DFT results

Crystal, Space group, System, experimental value, Method, Remark, Result
ordered Zr0.5Hf0.5S1.5Te0.5, P3m1, -, -, r2SCAN+rVV10, -, atomic volume 24.9 Å3/atom
ScGaAlN3 (scandium gallium aluminum nitride), I4mm, at 8 GPa, -, GGA-PBEsol, -, atomic volume 9.4 Å3/atom
BiSbSTeSe, Cm, -1% biaxial strain in the (100) plane, -, rVV10, -, lowest Γ-point phonon frequency excluding acoustic modes (imaginary reported as negative) 33.41 cm-1
dinickel orthosilicate, Fd-3m, "+1.6% biaxial strain in the (110) plane, other dimensions held", unstrained Ni2SiO4 (Fd-3m): highest zone-centre phonon = 848 cm⁻¹ (Raman), SevenNet-0 (machine-learned potential), without LO-TO splitting, highest Γ-point phonon frequency 765 cm-1
In2CuGa3O6 (indium copper gallium oxide), C2/m, +3% biaxial strain in the (001) plane, -, r2SCAN+SOC, -, density of states N(E) averaged over approximately EF ± 0.4 eV 0.200 states/eV per atom
cadmium metasilicate, R-3, -, CdSiO3 (phase not stated): formation enthalpy = -1189 kJ/mol (298 K), r²SCAN, -, formation energy from the elements -2.21 eV per atom
WC-type ZrS, P-6m2, "+2% biaxial strain in the (10-10) plane, other dimensions held", -, GGA-PBEsol, without LO-TO splitting, highest Γ-point phonon frequency 310 cm-1
ordered Cs0.5Na0.5MgSb, P4mm, -, -, PET-OMat-S (machine-learned potential), -, "lowest Γ-point phonon frequency excluding acoustic modes (imaginary reported as negative) 49.99 cm-1; direction-averaged lattice contribution to the thermal conductivity at 300 K 1.072 W m⁻¹ K⁻¹; κph(300 K) perpendicular to the c axis 1.414 W m⁻¹ K⁻¹; c-axis κ_lat at 300 K 0.388 W m⁻¹ K⁻¹; isotopically pure lattice thermal conductivity κ_pure at 300 K, averaged over x, y and z 1.081 W m⁻¹ K⁻¹"